DFT results

When Ti<sub>3</sub>PtGeSi<sub>3</sub> in #6 (at the lattice parameters of PtNi<sub>3</sub>GeSi<sub>3</sub>) is calculated with PBE, the N(E<sub>F</sub>) is 0.791 states/eV per atom.

When AlGaFe<sub>2</sub> in #123 is calculated with r2SCAN, the N(E<sub>F</sub>) is 1.024 states/eV per atom, the mean carrier speed at the Fermi energy is 3.099 10⁵ m/s, the degree of spin polarisation around E<sub>F</sub> is -67.73 % and the largest local spin magnetic moment μ<sub>spin</sub> is 2.151 μB.

We ran WC on NbZrN<sub>2</sub> in #141 (+3% biaxial (001) strain at constant perpendicular cell length) and found that its N(E<sub>F</sub>) is 0.479 states/eV per atom.

When LaCo2B2 in I4/mmm is calculated with LDA, the N(E<sub>F</sub>) is 0.448 states/eV per atom.

When VWN<sub>2</sub> in #156 is calculated with LDA, the N(E<sub>F</sub>) is 0.367 states/eV per atom.

When AgAuPd<sub>2</sub> in #12 is calculated with PW91, the N(E<sub>F</sub>) is 0.570 states/eV per atom and the mean carrier speed at the Fermi energy is 5.289 10⁵ m/s.

When PtTiS<sub>2</sub>Se<sub>2</sub> in #10 (at the lattice parameters of SnPtS<sub>2</sub>Se<sub>2</sub>) is calculated with PBE+D3(BJ), the N(E<sub>F</sub>) is 0.329 states/eV per atom.

We ran PBEsol on TiNbMo2 in Fm-3m and found that its N(E<sub>F</sub>) is 1.124 states/eV per atom, its mean carrier speed at the Fermi energy is 5.001 10⁵ m/s, its Voigt–Reuss–Hill shear modulus is 47.44 GPa, its VRH Young's modulus is 132.2 GPa, its second-order elastic constant C<sub>11</sub> is 309.7 GPa and its second-order elastic constant C<sub>12</sub> is 155.9 GPa.

When BiTiLa<sub>2</sub>O<sub>6</sub> in #123 (external pressure of 5 GPa) is calculated with r2SCAN+rVV10, the N(E<sub>F</sub>) is 0.435 states/eV per atom.

When delta′-dititanium nitride is calculated with LDA, the N(E<sub>F</sub>) is 0.409 states/eV per atom.

We ran LDA (VWN) on HfMoSe4 in P-6m2, no. 187 (under 6 GPa pressure) and found that its N(E<sub>F</sub>) is 0.244 states/eV per atom.

In the lab, Ni3Fe (Pm-3m) shows an ordered moment of 2.75 μB (for Fe, neutron diffraction). When L12 Ni<sub>3</sub>Fe is calculated with optB88-vdW, the N(E<sub>F</sub>) is 0.785 states/eV per atom, the degree of spin polarisation around E<sub>F</sub> is -62.50 % and the largest local spin magnetic moment μ<sub>spin</sub> is 2.839 μB.

When RuHfN<sub>2</sub> in #164 is calculated with revPBE, the N(E<sub>F</sub>) is 0.704 states/eV per atom and the mean carrier speed at the Fermi energy is 2.026 10⁵ m/s.

We ran r2SCAN on RuWO5 in Amm2 (+1.5% biaxial strain in the (100) plane, other dimensions held) and found that its N(E<sub>F</sub>) is 0.218 states/eV per atom.

We ran PBEsol on Sn<sub>2</sub>ZnCuO<sub>6</sub> in #146 (external pressure of 4 GPa) and found that its N(E<sub>F</sub>) is 0.460 states/eV per atom, its degree of spin polarisation around E<sub>F</sub> is -100 % and its largest local spin magnetic moment μ<sub>spin</sub> is 0.607 μB.

When L11 CuNi in #166 is calculated with rSCAN, the N(E<sub>F</sub>) is 0.738 states/eV per atom and the mean carrier speed at the Fermi energy is 4.097 10⁵ m/s.

We ran PBE on Cd<sub>4</sub>Sc in #87 (uniaxial strain ε = -3% along [001]) and found that its N(E<sub>F</sub>) is 0.569 states/eV per atom.

When ZnSnN<sub>2</sub> (zinc tin nitride) in #187 is calculated with optB86b-vdW, the N(E<sub>F</sub>) is 0.288 states/eV per atom.

Measurements on Ni (Fm-3m) find a shear modulus of 77 GPa (approximate), a Young's modulus of 200 GPa (fcc, 298 K) and a C11 of 246.5 GPa (cubic, single crystal, 298 K). We ran r2SCAN on Ni (nickel) in #225 and found that its N(E<sub>F</sub>) is 1.194 states/eV per atom, its mean carrier speed at the Fermi energy is 3.685 10⁵ m/s, its degree of spin polarisation around E<sub>F</sub> is -76.87 %, its Voigt–Reuss–Hill shear modulus is 110.4 GPa, its VRH Young's modulus is 283.9 GPa and its second-order elastic constant C<sub>11</sub> is 314.0 GPa.

We ran revPBE on Fe<sub>4</sub>ZrSr in #216 (external pressure of 8 GPa) and found that its N(E<sub>F</sub>) is 1.209 states/eV per atom, its degree of spin polarisation around E<sub>F</sub> is -9.33 % and its largest local spin magnetic moment μ<sub>spin</sub> is 1.892 μB.

We ran TPSS on face-centered cubic columbium and found that its N(E<sub>F</sub>) is 1.468 states/eV per atom and its mean carrier speed at the Fermi energy is 5.095 10⁵ m/s.

We ran LDA on TaSi<sub>2</sub> (tantalum disilicide) in #139 and found that its N(E<sub>F</sub>) is 0.283 states/eV per atom and its mean carrier speed at the Fermi energy is 7.650 10⁵ m/s.

We ran AM05 on BaSi (barium monosilicide) in #63 and found that its N(E<sub>F</sub>) is 0.327 states/eV per atom.

When Fe<sub>2</sub>BiTiO<sub>6</sub> in #146 is calculated with PBE, the N(E<sub>F</sub>) is 1.229 states/eV per atom, the degree of spin polarisation around E<sub>F</sub> is 13.78 % and the largest local spin magnetic moment μ<sub>spin</sub> is 3.414 μB.

When CaLa3In4 in I4mm is calculated with MS2, the N(E<sub>F</sub>) is 0.921 states/eV per atom.

When Co<sub>3</sub>Fe in #221 is calculated with PBEsol, the N(E<sub>F</sub>) is 1.072 states/eV per atom, the mean carrier speed at the Fermi energy is 2.997 10⁵ m/s, the degree of spin polarisation around E<sub>F</sub> is -61.05 % and the largest local spin magnetic moment μ<sub>spin</sub> is 2.484 μB.

We ran PBE on MoCr<sub>2</sub>CN<sub>2</sub> in #38 (external pressure of 4 GPa) and found that its N(E<sub>F</sub>) is 0.598 states/eV per atom.

When Pt4C in Pm-3m (on the lattice of Ir4C) is calculated with LDA, the N(E<sub>F</sub>) is 0.987 states/eV per atom.

We ran LDA on B<sub>2</sub>NSb in #156 (at the lattice parameters of B<sub>2</sub>NAs) and found that its N(E<sub>F</sub>) is 0.248 states/eV per atom.

When VYSe<sub>4</sub> in #187 (at the lattice parameters of BiVSe<sub>4</sub>) is calculated with optB88-vdW (remark: doubtful), the N(E<sub>F</sub>) is 0.785 states/eV per atom.

We ran WC on AlInCu<sub>2</sub>Fe<sub>2</sub> in #187 and found that its N(E<sub>F</sub>) is 1.003 states/eV per atom, its degree of spin polarisation around E<sub>F</sub> is -64.61 % and its largest local spin magnetic moment μ<sub>spin</sub> is 2.275 μB.

Experimentally, NaFeO2 (β, Pna21) has an ordered moment of 4.2 μB (for Fe, 290 K). When alpha-NaFeO2 in R-3m is calculated with PBEsol (remark: not the ground state; doubtful), the N(E<sub>F</sub>) is 0.325 states/eV per atom and the largest local spin magnetic moment μ<sub>spin</sub> is 3.799 μB.